copper metasilicate [Pmma], (001)-plane biaxial strain: -1.6% by mBEEF (remark: not the ground state) => maximum local spin moment 0.714 μB
strontium rhodium iron silicide Sr2RhFeSi2 [P-4m2] by SevenNet-l3i5 (machine-learned potential) => lowest Γ-point phonon frequency excluding acoustic modes (imaginary reported as negative) 70.67 cm⁻¹
Lu3Ru2Zn4 [C2/m], on the lattice of La3Ru2Zn4 by PET-OMat-S (machine-learned potential) => Voigt–Reuss–Hill shear modulus 14.02 GPa, Hill Young's modulus EH 34.60 GPa, VRH Poisson's ratio 0.234, aggregate compressional wave velocity VP 2.219 km/s, polycrystalline transverse sound velocity 1.309 km/s, ΘD (elastic) 153.4 K
samarium arsenate [I41/a], (001)-plane biaxial strain: +1.6% by r2SCAN-L => maximum local spin moment 4.909 μB
lutetium iridium oxide Lu3IrO [R-3c], lattice parameters set to Sc3IrO values by DFT-r2SCAN => nearest-neighbor distance averaged over all atoms 2.290 Å, mean bond length between the Lu site and its 2 nearest neighbours 2.214 Å
nickel molybdenum fluoride NiMoF6 [R-3] by DFT-PBEsol => Voigt–Reuss–Hill shear modulus 26.78 GPa, Hill Young's modulus EH 62.72 GPa, elastic constant C11 56.42 GPa, elastic constant C12 -0.42 GPa, elastic constant C13 29.94 GPa, elastic constant C33 89.28 GPa
thallium titanium oxide Tl2Ti2O7 [C2/m] by SCAN+rVV10 => calculated bandgap energy 2.07 eV
cubic lead zirconate [Pm-3m] by DFT (LDA) => mean atomic volume 13.9 Å³ per atom; vs experimental value: PbZrO3 (Pbam): volume 14.27 Å³/atom (100 K, diffraction)